In experiments on PON (alloy, I-42d), the formation enthalpy is -371.7 kJ/mol (298 K, high-temperature solution calorimetry in sodium molybdate melt). GGA-PBE predicts that cristobalite-type PON (space group I212121, #24) has a formation enthalpy of -1.10 eV/atom.
r2SCAN+U predicts that orthorhombic Cs3CoO5 (space group Immm, #71) has a maximum local magnetic moment of 2.81 μB, a magnetization of 0.00 T and an energy of the lowest non-ferromagnetic order relative to the ferromagnetic state of -18 meV per magnetic atom.
GGA-PBE gives tetragonal cesium thallium iodide (CsTlI2) (space group P4/mmm, #123) a calculated smallest valence-to-conduction band separation at the same k-point of 2.86 eV.
GGA-PBE gives tetragonal tantalum ruthenium boride (Ta2RuB2) (space group P4/mnc, #128) a calculated band gap Eg of 0.00 eV.
r²SCAN predicts that Bi2TcO5 (space group C2/m) has an E_hull (compound itself excluded from the hull) of 21 meV/atom.
r²SCAN predicts that monoclinic S4As2F12 (space group C2/m, #12) has a total magnetic moment per atom of 0.00 μB/atom.
r²SCAN predicts that tetragonal vanadium nickel phosphide (VNiP) (space group P4/nmm, #129) has an incompressibility of 226 GPa.
r2SCAN+rVV10 predicts that trigonal cesium vanadium fluoride (Cs2VF6) (space group P-3m1, #164) has a volume per atom of 17.5 Å³ per atom.
r2SCAN+rVV10 predicts that trigonal magnesium beryllium arsenide (Mg2BeAs2) (space group P3m1, #156) has a total magnetic moment per atom of 0.00 μB/atom.
an optimally tuned hybrid (PBE-based) predicts that PX-phase TiPbO3 has a tuned fraction of short-range exact exchange of 19.7 % and a mean-square spread of the Wannier orbital chosen for optimal tuning of 1.27 Å².
r2SCAN+U gives orthorhombic lithium nickel manganese fluoride (LiNiMn2F7) (space group Imma, #74) a formation enthalpy of -2.72 eV/atom.
r2SCAN+U predicts that tetragonal magnesium aluminum chromium oxide (MgAlCrO4) (space group P-4m2, #115) has a ferromagnetic stabilization energy at fixed geometry of -32.6 meV per magnetic atom, a change in ferromagnetic stabilization energy per 1% increase in volume of 2.63 meV per magnetic atom, an excess volume ΔV/V of the FM configuration over the antiparallel configuration of 0.31 %, a ferromagnetic moment size normalised to that in the antiparallel configuration of 1.01, a relative decrease in the AFM stabilization energy for a 1% volume expansion of 8.1 % and an energy of the ferromagnetic state relative to the antiferromagnetic state at the same geometry of 33 meV per magnetic atom.